First-principles data

SSe₃W₂, free-standing 2D crystal
functional: HSE06@PBE
calculated electronic band gap: 2.21 eV

wurtzite magnesium telluride, at 6 GPa
functional: HSE06 hybrid DFT
calculated electronic band gap: 3.79 eV
measured: MgTe (β, wurtzite, P63mc) at ambient pressure: band gap = 3.49 eV (direct)

In2Ga2SSe3 (space group P3m1)
functional: HSE06 hybrid DFT
calculated electronic band gap: 1.39 eV

tantalum(V) oxide (space group Cmmm, #65), +0.5% biaxial strain in the (100) plane
functional: HSE06@PBE
calculated electronic band gap: 3.98 eV
measured: unstrained Ta2O5 (phase not stated): band gap = 4.2 eV (300 K)

LuRu3C (space group Pm-3m), -2.4% biaxial strain in the (110) plane
functional: r2SCAN meta-GGA
calculated electronic band gap: 0.00 eV

baddeleyite-type hafnium dioxide
functional: DFT (PBEsol)
calculated electronic band gap: 3.90 eV
measured: band gap = 5.9 eV

Mg2CdZnS4 (space group P4mm)
functional: PBE+D3(BJ)
calculated electronic band gap: 0.67 eV

CdHgSSe (space group P3m1, #156)
functional: rSCAN
calculated electronic band gap: 0.22 eV

Mo4S3Se3Te2 (space group P3m1)
functional: rVV10
calculated electronic band gap: 0.24 eV

Ge₅N₈Si (space group Pm, #6), +2.25% uniaxial strain along [010]
functional: HSE06@PBE
calculated electronic band gap: 3.50 eV

high-temperature clinoenstatite (magnesium metasilicate) (space group C2/c, #15), -1% uniaxial strain along [001]
functional: PBEsol0
calculated electronic band gap: 6.92 eV
measured: unstrained MgSiO3 (enstatite, Pbca): band gap = 8.8 eV (300 K, normal-incidence specular reflectance)

HfS₈Zr₃ (space group P1, #1), -2.4% uniaxial strain along [100]
functional: GLLB-SC
calculated electronic band gap: 1.52 eV

Ni₃O₆S (space group R3, #146), on the lattice of Ni3SeO6
functional: r2SCAN meta-GGA
calculated electronic band gap: 1.62 eV

MoS₄W (space group Pm, #6), +1% biaxial strain in the (001) plane
functional: GW (G0W0@PBE)
calculated electronic band gap: 1.21 eV
measured: unstrained MoS4W (alloy, P63/mmc): band gap = 1.4 eV (photoluminescence at ambient conditions)

AgNi (space group R-3m, #166)
functional: vdW-DF2
calculated electronic band gap: 0.00 eV

caesium magnesium fluoride (space group Pm-3m, #221), on the lattice of RbMgF3
functional: HSE06@PBE
calculated electronic band gap: 9.36 eV

CoGeNiSi (space group P2₁, #4), -1.5% biaxial strain in the (010) plane
functional: DFT (PBE)
calculated electronic band gap: 0.00 eV

cubic perovskite BaCrO₃
functional: r2SCAN meta-GGA
remark: not the ground state
calculated electronic band gap: 0.00 eV

BaGeO₆SrZr (space group F-43m, #216)
functional: DFT-LDA
calculated electronic band gap: 4.08 eV

SSe₃TiW (space group P3m1, #156)
functional: r2SCAN meta-GGA
calculated electronic band gap: 0.00 eV

CoGePt₅Si₅ (space group Pm, #6)
functional: DFT (PBEsol)
calculated electronic band gap: 0.00 eV

CMnMoN (space group P-6m2, #187), +1.12% shear strain between [0001] and [1-100]
functional: DFT (PBEsol)
calculated electronic band gap: 0.00 eV

Ge₃Ru₄Sn (space group R3, #146), +1.6% biaxial strain in the (0001) plane
functional: DFT (PBEsol)
calculated electronic band gap: 0.00 eV

In2AsSb (space group C222), -1.5% uniaxial strain along [100]
functional: LAK
calculated electronic band gap: 0.00 eV
measured: InAs0.50Sb0.50 (alloy, zinc blende, F-43m): band gap = 0.11 eV (film, 5 K, magneto-infrared transmission)